With r2SCAN+rVV10, we obtain for CsLiMn2As2 (P4/nmm) a theoretical least direct gap of 0.97 eV.
Calculations on KB3H (I4/mmm) with DFT (r2SCAN) yield a theoretical least direct gap of 1.44 eV.
With hybrid DFT (HSE06), we obtain for BaK₂O₂ (P4₂/nmc) a theoretical least direct gap of 3.14 eV, a density of 3.43 g/cm³ and an energy above competing phases of 74 meV/atom.
With hybrid DFT (HSE06), we obtain for NaAsTeSe (Cc) a theoretical least direct gap of 0.95 eV.
With hybrid DFT (HSE06), we obtain for sodium metasilicate (Cmc2₁) a theoretical least direct gap of 6.09 eV.
With hybrid DFT (HSE06), we obtain for PtBaCl₄ (P4₂/mmc) a theoretical least direct gap of 3.08 eV.
Calculations on Ti₂HfN₃Br₃ (Pmmn) with DFT-PBE yield a theoretical least direct gap of 0.49 eV.
With HSEsol, we obtain for ScCuS₂ (P3m1) a theoretical least direct gap of 2.68 eV, a density of 4.03 g/cm³ and an energy above competing phases of -26 meV/atom. When it is measured, the smallest direct gap is 2.3 eV (optical absorption).
Calculations on lanthanum yttrium sulfide (Cmc2₁) with hybrid DFT (HSE06) yield a theoretical least direct gap of 1.97 eV. Measurements on LaYS3 (P21/m) find a band gap of 2.0 eV (at an unstated temperature).
With r2SCAN+rVV10, we obtain for sulfur (P3₁21) a theoretical least direct gap of 2.30 eV.
With hybrid DFT (HSE06), we obtain for Tl₄TeO₅ (I4/m) a theoretical least direct gap of 1.79 eV.
With HSEsol, we obtain for defect chalcopyrite Al₂HgS₄ a theoretical least direct gap of 3.27 eV, a density of 4.12 g/cm³ and an energy above competing phases of 25 meV/atom. As measured, it has a density of 4.11 g/cm³ (tetragonal, chalcopyrite type, X-ray density).
With r2SCAN+rVV10, we obtain for CdNa₂Se₂ (Cmc2₁) a theoretical least direct gap of 1.79 eV.
With r2SCAN+U, we obtain for ferric molybdate (R32) a theoretical least direct gap of 2.79 eV.
Calculations on iodine pentoxide (Fdd2) with hybrid DFT (HSE06) yield a theoretical least direct gap of 4.85 eV.
Calculations on Cr₂La₂O₃Se₂ (I4/mmm) with hybrid DFT (HSE06) yield a theoretical least direct gap of 1.61 eV.
With HSE06+D3, we obtain for CaGeOTeS (P212121) a theoretical least direct gap of 2.92 eV, a density of 4.38 g/cm³ and an energy above competing phases of 110 meV/atom.
Calculations on CuLuPbTe₃ (Cmcm) with hybrid DFT (HSE06) yield a theoretical least direct gap of 1.58 eV.
With hybrid DFT (HSE06), we obtain for Te2SO7 (Pmn21) a theoretical least direct gap of 4.65 eV.
Calculations on HgMoF6 (R-3) with r2SCAN+U yield a theoretical least direct gap of 1.71 eV.
With DFT (r2SCAN), we obtain for Cr2S3 (P-31c) a theoretical least direct gap of 0.83 eV. In experiments on Cr2S3 (R-3), the band gap is 0.98 eV (powder, UV-Vis absorption).
With hybrid DFT (HSE06), we obtain for GaZn₂CuSe₄ (I4̄) a theoretical least direct gap of 1.68 eV.
With hybrid DFT (HSE06), we obtain for alpha-potassium holmium double tungstate (remark: 4f levels left out) a theoretical least direct gap of 5.25 eV.
Calculations on ZnAl3TiN5 (R3m) with hybrid DFT (HSE06) yield a theoretical least direct gap of 2.60 eV, a density of 4.20 g/cm³ and an energy above competing phases of 27 meV/atom.
Calculations on BiLuF₆ (P6̄) with hybrid DFT (HSE06) yield a theoretical least direct gap of 7.24 eV.
Calculations on ZnB₂S₄ (I4̄) with r2SCANh yield a theoretical least direct gap of 3.65 eV, a density of 3.26 g/cm³ and an energy above competing phases of 33 meV/atom.
With DFT (r2SCAN), we obtain for Na₂PO₃ (P3̄1m) a theoretical least direct gap of 6.06 eV.
With hybrid DFT (HSE06), we obtain for BiReO₇Te (P2₁) a theoretical least direct gap of 4.35 eV.
With DFT (r2SCAN), we obtain for Hg₇F₁₂ (P4/mmm) a theoretical least direct gap of 1.74 eV.
With r2SCAN+U, we obtain for barium chromate (Pnma) a theoretical least direct gap of 3.27 eV. Experimentally, it has a band gap of 2.63 eV (powder, UV-visible diffuse reflectance).
With hybrid DFT (HSE06), we obtain for ZrNa₈O₆ (R3̄) a theoretical least direct gap of 4.47 eV.
With hybrid DFT (HSE06), we obtain for RbCu2IBr2 (Cmcm) a theoretical least direct gap of 3.53 eV.